Calculated properties

[DD-PBE0] γ-nitrogen (N), at 2 GPa: theoretical bandgap energy = 12.65 eV [experiment: N2 (Pa-3): optical gap = 8.5 eV (film, 6 K, VUV absorption)]
[GGA-PBEsol] Mg2Sc3AlO8 (R-3m, no. 166): theoretical bandgap energy = 4.19 eV
[optB88-vdW] InAu2Sb (P4/mmm, no. 123): theoretical bandgap energy = 0.00 eV
[GGA-PBEsol] Cr8Co (I4/mmm, no. 139), +1.5% biaxial strain in the (001) plane: theoretical bandgap energy = 0.00 eV
[HSE] ordered HgGeSe0.5S0.5 (P2_1/m, no. 11): theoretical bandgap energy = 0.00 eV
[optB88-vdW] CdGaAlSe2TeS (P1, no. 1): theoretical bandgap energy = 1.56 eV
[DD-RSH-CAM] scandia (Sc2O3) (Pbca, no. 61): theoretical bandgap energy = 7.28 eV [experiment: Sc2O3 (Ia-3): band gap = 6.3 eV]
[HSE] La2Zr2O7 (C2/m): theoretical bandgap energy = 5.69 eV
[HSE] Pb2Hg3S2Te3 (Imm2), at 6 GPa: theoretical bandgap energy = 0.00 eV
[r²SCAN] CaCoF5 (C2/m, no. 12), -3% biaxial strain in the (001) plane, other dimensions held (remark: doubtful: a control may not isolate what it is meant to, or may not be quite as described): theoretical bandgap energy = 1.17 eV
[r²SCAN] zirconium ditelluride (ZrTe2) (R-3m, no. 166): theoretical bandgap energy = 0.00 eV
[DFT-LDA] Sr3Zn6Sn3PbGe2 (Fmm2): theoretical bandgap energy = 0.00 eV